{"compound": "rhombohedral N2 Sn1 Ti1", "space_group": "#166", "method": "PBE", "atomic volume [A^3/atom]": 12.5}
{"compound": "monoclinic ordered Ta0.4Nb0.6N", "space_group": "#12", "method": "r2SCAN", "atomic volume [A^3/atom]": 10.8}
{"compound": "GeSe", "space_group": "F-43m", "method": "PBEsol", "atomic volume [A^3/atom]": 30.2, "experimental value": "GeSe (Pnma): volume = 22.91 Å³/atom (diffraction)"}
{"compound": "tetragonal Ba1 Bi2 Pd2", "space_group": "#123", "method": "vdW-DF-C09", "atomic volume [A^3/atom]": 26.9}
{"compound": "rhombohedral Ge1 Sb2 Se1 Te3", "space_group": "#160", "method": "PBEsol", "atomic volume [A^3/atom]": 27.7}
{"compound": "orthorhombic ordered Sn0.5Ge0.5", "space_group": "#44", "method": "PET-OMAD-S (machine-learned potential)", "atomic volume [A^3/atom]": 28.6}
{"compound": "trigonal C2 Hf3 Sn1", "space_group": "#164", "method": "PBEsol", "atomic volume [A^3/atom]": 17.9}
{"compound": "AgInPt3O8", "space_group": "R3m", "method": "PBEsol", "atomic volume [A^3/atom]": 12.7}